Computed values

Within HSE06, Ag3Sc3TiSe8 (R-3m) is found to have a calculated least direct gap of 1.24 eV, a calculated band gap with spin-orbit coupling of 1.01 eV and a calculated least direct gap with spin-orbit coupling of 1.09 eV.

Within HSE06, TlFeTiS3 (P-1) is found to have a calculated least direct gap of 1.12 eV and a calculated band gap with spin-orbit coupling of 1.12 eV.

Within HSE06, Al2GeSe (I-42d) is found to have a calculated least direct gap of 2.00 eV and a calculated band gap with spin-orbit coupling of 1.80 eV.

Within HSE06, Cs2Te2O5 (Pbca) is found to have a calculated least direct gap of 3.83 eV, a calculated band gap with spin-orbit coupling of 3.63 eV and a calculated least direct gap with spin-orbit coupling of 3.63 eV.

thallium difluorophosphate (Cmcm) was studied in HSE06, where its calculated least direct gap equals 5.39 eV, its calculated band gap with spin-orbit coupling equals 5.05 eV and its calculated least direct gap with spin-orbit coupling equals 5.18 eV.

Within GW (G₀W₀@r2SCAN), LaNiO2(O2) (P-1) is found to have a calculated least direct gap of 2.02 eV, a calculated band gap with spin-orbit coupling of 1.85 eV, a quasiparticle weight at valence top of 0.68 and a quasiparticle weight at conduction bottom of 0.63.

Within HSE06, NbBr3F6 (P-1) is found to have a calculated least direct gap of 3.01 eV and a calculated band gap with spin-orbit coupling of 2.95 eV.

C10H10F3NO7 (P-1) was studied in HSE06, where its calculated least direct gap equals 6.33 eV and its calculated band gap with spin-orbit coupling equals 6.32 eV.

C10H15Cl2N3Zn (P-1) was studied in HSE06, where its calculated least direct gap equals 3.73 eV and its calculated band gap with spin-orbit coupling equals 3.71 eV.

CuGaZrSe3 (Cmcm) was studied in r²SCAN, where its calculated least direct gap equals 0.59 eV.

SrSn3Cl8 (Pm-3m) was studied in HSE06, where its calculated least direct gap equals 3.94 eV, its calculated band gap with spin-orbit coupling equals 3.42 eV and its calculated least direct gap with spin-orbit coupling equals 3.90 eV.

Rb3SrCr2Cl9 (P-3m1) was studied in HSE06, where its calculated least direct gap equals 1.80 eV.

Within HSE06, InPuCl5 (C2/c) is found to have a calculated least direct gap of 1.44 eV.

In experiments on Cu2CoO3 (Pmmn), the band gap is 1.34 eV (nanostructure, diffuse reflectance). Within GW (G₀W₀@r2SCAN), Cu2CoO3 (Pmmn) is found to have a calculated least direct gap of 1.94 eV, a quasiparticle weight at valence top of 0.59 and a quasiparticle weight at conduction bottom of 0.62.

Cs3CeBi2Se6 (C2/m) was studied in HSE06, where its calculated least direct gap equals 2.58 eV.

Within HSE06, MgW2O6 (Pmn2_1) is found to have a calculated least direct gap of 0.77 eV.

In experiments on AgF (Fm-3m), the smallest direct gap is 4.63 eV (single crystal, direct transition at zone centre). In experiments on AgF (rocksalt, Fm-3m), the band gap is 2.8 eV (indirect). silver fluoride (P6_3/mmc) was studied in HSE06, where its calculated least direct gap equals 2.15 eV and its calculated band gap with spin-orbit coupling equals 1.66 eV.

Within HSE06, Ba3CaCo2O8 (P-3m1) is found to have a calculated least direct gap of 3.16 eV.

Within HSE06, CsTlSbF5 (Cmcm) is found to have a calculated least direct gap of 5.36 eV, a calculated band gap with spin-orbit coupling of 5.18 eV and a calculated least direct gap with spin-orbit coupling of 5.18 eV.

KPuVBr6 (P-31c) was studied in HSE06, where its calculated least direct gap equals 2.71 eV.

Na2PbNpF8 (Pmmm) was studied in HSE06, where its calculated least direct gap equals 3.25 eV.

Within HSE06, Ga4SnO8 (C2/m) is found to have a calculated least direct gap of 4.08 eV, a calculated band gap with spin-orbit coupling of 4.05 eV and a calculated least direct gap with spin-orbit coupling of 4.08 eV.

Within r²SCAN, Li3LuS3 (R-3) is found to have a calculated least direct gap of 3.91 eV.

Within GW (G₀W₀@r2SCAN), SrBiO3 (P21/c) is found to have a calculated least direct gap of 2.12 eV, a quasiparticle weight at valence top of 0.73, a quasiparticle weight at conduction bottom of 0.76, a calculated band gap with spin-orbit coupling of 1.20 eV and a calculated least direct gap with spin-orbit coupling of 2.03 eV.